Calculated properties

wurtzite GaN with Ca on 16.7% of the cation sites and Hf on 16.7% of the cation sites, (0001) film at -2% biaxial strain, one quasi-random Ga32Ca8Hf8N48 cell by LDA (remark: not checked against measurements) => unit-cell dimension a 3.251 Å, lattice constant c 5.345 Å
rocksalt Al0.67Sc0.33N co-doped with 2.08% Mg on the cation sublattice and 2.08% O on the anion sublattice, zero pressure, one Al31Sc16MgN47O SQS by r2SCAN+rVV10 (remark: not checked against measurements) => unit-cell dimension a 4.217 Å
layered hexagonal (held flat) GaN with La on 16.7% of the cation sites, clamped to the wurtzite phase's (0001) plane at -3% biaxial strain, one quasi-random Ga40La8N48 cell by LDA (remark: not checked against measurements) => unit-cell dimension a 3.187 Å, lattice constant c 6.156 Å
AlN in the NaCl (B1) structure containing 25% gadolinium on the metal sites, zero pressure, one Al36Gd12N48 SQS by r2SCAN+rVV10 (remark: not checked against measurements) => unit-cell dimension a 4.380 Å
perovskite (SrHfO3)_8 cell with 2 H inserted interstitially and 1 of the Sr sites left empty, most stable configuration found, stress-free, Pm symmetry, pseudocubic setting (a ≤ b ≤ c) by GGA-PBEsol (remark: not checked against measurements) => length of lattice vector a 4.041 Å, length of lattice vector b 4.079 Å, lattice parameter c 4.094 Å, V/Z 67.49 Å³, mean metal–anion–metal bridging angle between octahedra 155.9 degrees, largest deviation of α, β or γ from 90° 0.3 degrees
ZnO (wurtzite), La content 4.17% of cation sites, compensating cation vacancies 2.08% of cation sites, zero pressure, one Zn45La2O48 SQS by r²SCAN (remark: not checked against measurements) => unit-cell dimension a 3.248 Å, lattice constant c 5.254 Å
wurtzite GaN with B on 4.17% of the cation sites, (0001) film at +3% biaxial strain, one quasi-random Ga46B2N48 cell by LDA (remark: not checked against measurements) => unit-cell dimension a 3.220 Å, lattice constant c 5.026 Å
LaCoSi3 (lanthanum cobalt silicide) (I4mm, No. 107) by r²SCAN => length of lattice vector a 4.168 Å, lattice parameter c 9.641 Å
perovskite CaTiO3 with 2 La for Ca and 1 Ca vacancy in 8 formula units, lowest arrangement found, stress-free, space group Pmm2, pseudocubic axes a ≤ b ≤ c by GGA-PBEsol (remark: not checked against measurements) => length of lattice vector a 3.810 Å, length of lattice vector b 3.820 Å, lattice parameter c 3.874 Å, V/Z 56.38 Å³
polar orthorhombic (Pca21) Hf0.5Zr0.5O2 with Ca on 3.12% of the cation sites and compensating vacancies on 1.56% of the O sites, (001) film at -2% biaxial strain, one quasi-random Zr16Hf15CaO63 cell by LDA (remark: not checked against measurements) => unit-cell dimension a 5.095 Å, unit-cell dimension along the b axis 4.901 Å, lattice constant c 5.109 Å
nickel monoaluminide (NiAl) (Pm-3m, No. 221), constant negative pressure, P = −2 GPa by GGA-PBEsol => length of lattice vector a 2.876 Å; vs expt.: NiAl (Pm-3m) at ambient pressure: a = 2.887 Å (298 K)
B1 hafnium(III) nitride by r²SCAN => length of lattice vector a 4.5253 Å; vs expt.: a = 4.525 Å
periodic stack of TiO2 and GeO2 (001) layers sharing one rutile lattice, alternating 2 and 1 cation layers, zero stress, space group P21/c, ideal rutile axes with a ≤ b by GGA-PBEsol (remark: not checked against measurements) => length of lattice vector a 4.538 Å, length of lattice vector b 4.539 Å, lattice parameter c 2.933 Å, V/Z 30.21 Å³, largest deviation of α, β or γ from 90° 0.2 degrees
Hf-Ga-Sn compound Hf5GaSn3 (P63/mcm, No. 193) by r²SCAN => length of lattice vector a 8.601 Å, lattice parameter c 5.804 Å; vs expt.: a = 8.556, c = 5.786 Å (single crystal, single-crystal X-ray diffraction)
Ca-Mg-Pd compound Ca2MgPd2 (Immm, No. 71) by GGA-PBEsol => length of lattice vector a 4.3084 Å, length of lattice vector b 5.8289 Å, lattice parameter c 8.7774 Å
Ruddlesden-Popper Sr3Ti2O7, (001) film at +3% biaxial strain, space group Cmc21, the ideal Ruddlesden-Popper cell's axes a ≤ b by r2SCAN+rVV10 (remark: not checked against measurements) => length of lattice vector a 4.007 Å, length of lattice vector b 4.007 Å, lattice parameter c 19.887 Å, V/Z 159.68 Å³, mean metal–anion–metal bridging angle between octahedra 173.1 degrees
cubic zinc-blende GaN with 16.7% of the cations substituted by Mg and 16.7% by Ti, zero pressure, one Ga32Mg8Ti8N48 SQS by r2SCAN+rVV10 (remark: not checked against measurements) => unit-cell dimension a 4.538 Å
Gd-doped polar orthorhombic Hf0.5Zr0.5O2 (Pca2₁) with Gd on 6.25% of cation sites and charge-compensating vacancies on 1.56% of O sites, (111) film, 0% biaxial strain, one Hf15Zr15Gd2O63 SQS by LDA (remark: not checked against measurements) => unit-cell dimension a 5.207 Å, unit-cell dimension along the b axis 5.018 Å, lattice constant c 5.052 Å
ZrNiGa (P-62m) by GGA-PBEsol (remark: the lattice has imaginary phonons at 295 K in one or more functionals) => length of lattice vector a 6.7996 Å, lattice parameter c 3.4281 Å
wz-ZnO with a cation-site Ca concentration of 8.33%, zero pressure, one Zn44Ca4O48 SQS by r2SCAN+rVV10 (remark: not checked against measurements) => unit-cell dimension a 3.271 Å, lattice constant c 5.207 Å
wurtzite AlN with Gd on 8.33% of the cation sites, (0001) film at +1% biaxial strain, one quasi-random Al44Gd4N48 cell by LDA (remark: not checked against measurements) => unit-cell dimension a 3.183 Å, lattice constant c 4.961 Å
shandite-type Ni3Sn2S2 (R-3m) by r²SCAN => a (hexagonal axes) 5.503 Å, c-axis length of the hexagonal unit cell 13.049 Å
wurtzite GaN with As on 2.08% of the anion sites, stress-free, Ga48N47As cell by r2SCAN+rVV10 (remark: not checked against measurements) => unit-cell dimension a 3.193 Å, lattice constant c 5.203 Å
wz-Ga0.75Sc0.25N with a cation-site Gd concentration of 16.7%, zero pressure, one Ga28Sc12Gd8N48 SQS by LDA (remark: not checked against measurements) => unit-cell dimension a 3.365 Å, lattice constant c 5.166 Å